GeLi₂Se₄Zr (P2/m), Sb atom occupying a Se lattice site (SbSe) (next to 1 Ge, 3 Li and 2 Zr), 1 in 16 by r2SCAN meta-GGA => substitution energy 2.46 eV
AsBiNiO₅ (P1̄), neutral Bi monovacancy (VBi), 32-atom cell, from the pure elements by HSE06 hybrid DFT (remark: doubtful) => formation energy 7.14 eV
ordered Mg₀.₈₇₅Zn₀.₁₂₅O (P4/mmm), neutral O monovacancy (VO) (site 3 of 4), 32-atom cell, from the pure elements by PBEsol+D3(BJ) (remark: doubtful: it includes the strain energy of another functional's geometry) => formation energy 5.86 eV
As₃CdCsZn₃ (Pmm2), Ga atom occupying a Zn lattice site (GaZn) (site 2 of 3), 1 in 12 by HSE06 hybrid DFT => theoretical energy gap between occupied and unoccupied states 0.000 eV
BaInMgPt₂ (I4̄m2), Ge atom occupying an In lattice site (GeIn), 1 in 5 by r2SCAN+SOC => density of states within about 0.4 eV of the Fermi energy 0.465 states/eV per atom
AgCu₂I₄ (I4̄), neutral Ag monovacancy (VAg), 35-atom cell by r2SCAN+SOC => density of states within about 0.4 eV of the Fermi energy 0.764 states/eV per atom
MgRh4Al3 (P4/mmm), neutral Rh-on-Al antisite (site 2 of 3), 32-atom cell by optB88-vdW => density of states within about 0.4 eV of the Fermi energy 0.356 states/eV per atom
Ge₂HoNi (Cmcm), (001) slab, 4.1 Å film by DFT (PBEsol) => magnetic moment 0.92 μB per atom
NbSiY (P4/nmm), (100) slab, 9.9 Å film by r2SCAN meta-GGA => average nearest-neighbor distance 2.760 Å, height difference between the highest and lowest nuclei in the film 8.041 Å, shortest interatomic distance d_min 2.633 Å
Al2NP (P-4m2), Ge substituting for N, 1 in 8 by DFT (PBEsol) => substitution energy 2.57 eV
AsBiPd₆ (C2/m) by r2SCAN meta-GGA => density of states within about 0.4 eV of the Fermi energy 0.578 states/eV per atom
Ag₃C₆K₂N₆Na (P3̄1m), neutral Ag monovacancy (VAg), 36-atom cell, from the pure elements by r2SCAN+rVV10 => formation energy 2.32 eV
BiMg₂O₆Rh (R3), neutral Mg monovacancy (VMg) (site 2 of 2), 40-atom cell, from the pure elements by r2SCAN meta-GGA => formation energy 7.16 eV
SSeZr (P2/m), neutral S monovacancy (VS), 24-atom cell by DSH => theoretical widest band gap in the vicinity of the Fermi level 1.367 eV, theoretical energy gap between occupied and unoccupied states 0.000 eV; vs lab value: undoped SSeZr (alloy, P-3m1): band gap = 1.32 eV (optical absorption)
TiZnZr₄ (P4/mmm) by DFT (PBEsol) => ΔEf -0.06 eV per atom
CdS (R3m), (112̄0) slab, 4.1 Å film by r2SCAN meta-GGA => surface energy per unit area 0.38 J/m^2
CoSiTi (P31m) by r2SCAN+SOC => density of states within about 0.4 eV of the Fermi energy 0.627 states/eV per atom
Cl₂I₄Rb₂Tc (C2/m) by r2SCAN meta-GGA => density of states within about 0.2 eV of the Fermi energy 1.369 states/eV per atom
PdNi2B (Cmcm), (001) surface, 13.3 Å film by HSE06 hybrid DFT (remark: doubtful: it includes the strain energy of another functional's geometry) => surface energy per unit area 1.92 J/m^2
CGe₂Si₂ (Imm2), (100) slab, 5.4 Å film by r2SCAN meta-GGA (remark: doubtful: the cells may differ in a second way, such as a distortion that only some of them made, so their differences needn't come from the stated change) => density of states within about 0.2 eV of the Fermi energy 0.315 states/eV per atom
Br₆Ge₂Pb (C2/m), two-dimensional crystal, 1 layer by HISS => me* 0.30 m_e
HfIr₂Sc₂ (P3̄m1) by PET-OMAD-S (machine-learned potential) => lowest zone-centre optic mode frequency (negative when imaginary) 122.2 cm⁻¹
Ba₂Cd₂Cu₂S₅ (C2/m) by r2SCAN meta-GGA => cell length a 14.72 Å, cell length b 4.102 Å, lattice parameter c 9.206 Å
TiNiCu2, (001) film, about 10 Å thick ({001} on the underlying tetragonal axes), with Co for the outermost Cu by SOGGA => work function φ 4.34 eV